Calculated properties

| Compound | Symmetry | Case | experiment | Functional | Remark | Result |
|---|---|---|---|---|---|---|
| ZnGeN2 | R3m | at 10 GPa | ZnGeN2 (Pna21) at ambient pressure: band gap = 3.2 eV | mBJ | - | computed E_gap 0.4 eV |
| CsPt2Se3 | R-3m | on the lattice of CsPt2S3 | - | HSE06@PBE | - | computed E_gap 1.5 eV |
| BaCl₂ | #62 | - | volume = 29.24 Å³/atom (diffraction) | PET-OMat-S+D3(BJ) (machine-learned potential) | - | cell volume per atom 29 Å³ per atom |
| rhombohedral Fe₂S₃O₁₂ | - | (0001) in-plane biaxial strain of -1% | unstrained Fe2S3O12 (R-3): a = 8.236, c = 22.166 Å; unstrained Fe2S3O12 (rhombohedral, R-3): density = 3.1 g/cm³ (298 K) | DFT (PBEsol) | - | lattice constant a 8.198 angstrom; unit cell dimension c 22.58 angstrom; crystallographic density Dx 3.031 g cm⁻³; mean nearest-neighbour distance 1.537 angstrom; shortest O–X distance (X in the first shell) 1.475 angstrom; maximum distance from O to its first-shell neighbors 1.482 angstrom |
| GaTe | - | sheet | - | HSE06@PBE | - | valence band maximum below the vacuum level 5.7 eV |
| bct Sn | #139 | - | volume = 29.51 Å³/atom (diffraction) | SevenNet-0 (machine-learned potential) | - | cell volume per atom 28 Å³ per atom |
| Al₄NSb₃ | #65 | - | - | r2SCAN meta-GGA | - | crystallographic density Dx 4.969 g cm⁻³; mean nearest-neighbour distance 2.580 angstrom; lattice constant a 7.433 angstrom; b-axis length 14.97 angstrom; unit cell dimension c 2.927 angstrom; average N-site bond length (8 nearest neighbors) 2.373 angstrom |
| ErReAg4 | F-43m | - | - | DFT (PBE) | - | magnetic moment per atom 0.6 μB per atom |
| MnZn₄S₅ | #156 | (11-20) in-plane biaxial strain of -1.6% | - | DFT (PBE) | - | maximum spin magnetic moment on a single atom 4.283 μ_B; energy relative to the unstrained structure 3.967 meV/atom; mean in-plane stress σ∥ (positive = tensile) -1.850 GPa |
| Mg₂CdWTe₆ | #87 | - | - | PET-OMAD-S (machine-learned potential) | - | heat of formation 0.1 eV/atom |
| In₂GaSb₃ | #119 | - | - | DFT (PBEsol) | - | compression modulus 45 GPa |
| AgAlSeTe | #9 | -3.6% biaxial (001) strain at constant perpendicular cell length | - | DFT (PBE) | - | mean nearest-neighbour distance 2.494 angstrom; shortest Ag–X distance (X in the first shell) 2.602 angstrom; maximum distance from Ag to its first-shell neighbors 2.729 angstrom |
| RuNi₃Si₈ | #65 | - | - | PET-OMat-S (machine-learned potential) | - | cell volume per atom 14 Å³ per atom |
| La₂O₃ | #164 | (10-10) in-plane biaxial strain of -1.2% | La2O3 (C-form, Ia-3): optical gap = 5.6 eV (film, onset of strong absorption, UV absorption edge) | HSE06@PBE | - | computed smallest direct gap 5.789 eV |
| Sc₂PBr | #123 | at 12 gigapascals | - | PET-MAD-S 1.6 (machine-learned potential) | - | frequency of the lowest Γ-point optical mode (negative values denote imaginary frequencies) 103.7 cm^-1 |
| In₂TeS | #11 | - | - | PET-OMat-S (machine-learned potential) | doubtful | cell volume per atom 31 Å³ per atom |
| Hf₂Zr₂C₃N | #166 | (10-10) in-plane biaxial strain of -0.8% | - | DFT (PBE) | - | out-of-plane strain ε⊥ for the (10-10) orientation 0.404 % |
| TiMo₂SnSe₈ | #12 | - | - | GFN1-xTB (tight binding) | doubtful: it relaxed to a cell whose proportions differ from the given one's by over 8% | frequency of the lowest Γ-point optical mode (negative values denote imaginary frequencies) -81.26 cm^-1 |
| beta-Si₃N₄ | - | relaxed from P63 | volume = 10.40 Å³/atom (295 K, diffraction) | SevenNet-0 (machine-learned potential) | - | cell volume per atom 11 Å³ per atom |
| ilmenite-type MnGeO3 | R-3 | +2% uniaxial strain along [0001], other dimensions held | - | PET-OMat-S (machine-learned potential) | - | energy relative to the unstrained structure 3.117 meV/atom; uniaxial stress σ (positive in tension) 4.476 GPa |
| Pd3Ag3Sn2 | Pmm2 | - | - | DFT (PBEsol) | - | average DOS within approximately ±0.2 eV of the Fermi level 0.411 states/eV per atom |
| SnSiC₂ | #186 | [1-100]–[0001] shear strain: +3% | - | HSE06 hybrid DFT | - | computed E_gap 1.9 eV |
| CuNiRh4S8 | F-43m | - | - | PW91 | - | average DOS within approximately ±0.4 eV of the Fermi level 0.610 states/eV per atom |
| Zn₂MoWO₈ | #82 | - | - | HSE06@PBE | - | computed smallest direct gap 4.811 eV |
| Tm₂GdMn₆Ge₆ | #139 | - | - | PBE+U | - | cell volume per atom 17 Å³ per atom |
| SrSbSe₂F | #129 | (001) in-plane biaxial strain of -1.2% | - | revPBE+D3(BJ) | - | energy relative to the unstrained structure 2.629 meV/atom; mean in-plane stress σ∥ (positive = tensile) -1.517 GPa |
| InS | #194 | - | - | DFT-LDA | - | Hill-averaged shear modulus GH 18.10 GPa; Young's modulus (Voigt–Reuss–Hill average) 46.31 GPa; elastic constant C11 83.34 GPa; elastic constant C12 28.68 GPa; elastic constant C13 16.57 GPa |
| Sn₅GeSi₂ | #8 | - | - | PET-OMat-S (machine-learned potential) | - | Hill-averaged shear modulus GH 27.71 GPa; Young's modulus (Voigt–Reuss–Hill average) 68.65 GPa; polycrystalline Poisson's ratio ν (Hill average) 0.238; Vickers hardness (empirical model) 4.185 GPa; longitudinal wave velocity of the polycrystalline aggregate 4.059 km s⁻¹; aggregate shear-wave velocity VS 2.378 km s⁻¹ |
| zinc-blende CdS | F-43m | - | CdS (P63mc): static permittivity = 8.9 (300 K) | DFT (PBEsol) | doubtful | low-frequency dielectric constant 10 |
| La₂YAlO₆ | #123 | - | - | r2SCAN meta-GGA | doubtful: it includes the strain energy of another functional's geometry | heat of formation -3.4 eV/atom |
| SrZrNi10 | P6/mmm | - | - | PET-OMat-S (machine-learned potential) | without LO-TO splitting | highest Γ-point phonon frequency 351 cm^-1 |
| WMoS₂Se₂ | #6 | - | - | DFT (PBE) | doubtful: it includes the strain energy of another functional's geometry | heat of formation -0.8 eV/atom |